DFT results

Compound, Symmetry, System, Functional, Remark, Electron affinity χ [eV], experiment
wurtzite AlN, P63mc, "(10-10) surface, 8.1 Å film", HSE06@PBE, -, 2.7, AlN (P63mc): electron affinity = 1.9 eV
TeO2, P43212, "(100) surface, 9.6 Å film", HSE06, -, 2.6, -
ordered Hf0.8Zr0.2S2, "C2/m, No. 12", "sheet, number of layers: 2", PBE+D3(BJ), -, 5.2, -
ordered Ga0.5Al0.5N, "R-3m, No. 166", "(11-20) surface, 8.9 Å thick layer", PBE, -, 4.3, -
HfSnS4, "Imma, No. 74", "(110) surface, 10.2 Å thick layer", rev-vdW-DF2, -, 5.3, -
ordered Si2.5Ge1.5C, "Cm, No. 8", "(010) surface, 3.5 Å thick layer", r2SCAN, -, 4.4, -
ordered Sn0.5Ge0.5, "P3m1, No. 156", "(11-20) surface, H-terminated 4.3 Å slab", r2SCAN, -, 3.3, -
ordered In0.4Ga0.6P, "R3m, No. 160", "(11-20) surface, 5.9 Å thick layer", PBEsol, -, 4.9, -
ZrHf3O8, Cmmm, "(010) surface, 10.4 Å film", LDA, -, 4.7, -
CdSiNSb, "P3m1, No. 156", "(11-20) surface, 5.9 Å thick layer", r2SCAN, -, 4.1, -
AlGa5Se6, -, sheet, PBE0@PBE, doubtful, 3.2, -
monoclinic InSe, "C2/m, No. 12", "sheet, 1-layer slab", rev-vdW-DF2, -, 4.0, "InSe (layered, R3m): electron affinity = 4.45 eV (few layers)"
ordered GaTe0.5Se0.5, "R3m, No. 160", "sheet, number of layers: 2", PBE, doubtful, 3.9, -
AlBN2, "P3m1, No. 156", "(11-20) surface, 4.3 Å thick layer", PBE, -, 3.3, -
MgZnSSe, R3m, "(11-20) surface, 4.0 Å film", r2SCAN, -, 3.1, -
tetragonal ZrO2, -, "(100) surface, 5.4 Å thick layer", PBE0@PBE, -, 1.2, ZrO2 (phase not stated): electron affinity = 2.4 eV
chalcopyrite CdGeAs2, "I-42d, No. 122", "(110) surface, 8.4 Å thick layer", HSE06+D3(BJ), -, 4.2, -
SnPb2Mg3Se6, "C2/m, No. 12", "(010) surface, 18.5 Å thick layer", PBE0@PBE, -, 3.1, -
ordered Mg0.25Zn0.75S, "P3m1, No. 156", "(11-20) surface, 5.7 Å thick layer", RPBE, -, 2.7, -
Mo3Se2STe3, -, sheet, PBEsol, doubtful, 4.0, -
CdBiO2Cl, -, "neutral vacant Cd site in a sheet, 20-atom host supercell", RPBE+D3, doubtful, 5.5, -
In2GaAs3, -, "(11-20) film, slab thickness ca. 11 Å, Miller indices {110} in the underlying cubic lattice, N substitution at the outermost As positions", HSE06@PBE, -, 4.8, -
LaScAl2O6, "Imm2, No. 44", "(100) surface, 7.9 Å thick layer", LDA, doubtful: the cell's symmetry or starting geometry may have kept it from a lower structure, 3.6, -
MoSSe, P63mc, "sheet, 3 layers", r2SCAN, doubtful, 3.7, -
Ge5Si, Imm2, "(010) surface, 18.2 Å film, hydrogen-capped", r2SCAN, -, 3.8, -
K2NaCl3, "I4/mmm, No. 139", "(110) surface, 12.4 Å thick layer", LDA, -, 1.9, -
alpha-GaGeTe, -, "sheet, number of layers: 2", HSE06, -, 3.8, -
HfSeS, "Cm, No. 8", "sheet, 1-layer slab", HSE06@PBE, -, 4.6, -
AuScSSe, "P3m1, No. 156", "sheet, number of layers: 3", HSE06, "doubtful: the run may have ended in a false, metastable or unconverged electronic or spin state", 5.4, -
GeBi2Te4, -, "sheet, +1% in-plane biaxial strain", PBEsol, doubtful, 5.0, -
Sb2SeTe2, -, sheet, HSE06, doubtful, 4.2, -
zinc-blende CdTe, -, "(110) surface, 9.3 Å thick layer", HSE06@PBE, -, 3.7, CdTe (F-43m): electron affinity = 4.28 eV (p-type)